Computed values

B-Ta2O5 (C2/c) | r2SCAN+rVV10 | cell volume per atom: 11.8 Å³ per atom [experiment: Ta2O5 (Pmmm): volume = 12.73 Å³/atom (diffraction)]